Simulation summary

| Formula | Theory | Remark | Highest optical phonon frequency at Γ [1/cm] | experimental value |
|---|---|---|---|---|
| β-quartz germanium dioxide | PET-OMat-S (machine-learned potential) | without LO-TO splitting | 978 | GeO2 (rutile, P42/mnm): highest zone-centre phonon = 870 cm⁻¹ (single crystal, nonpolarized backscattering Raman) |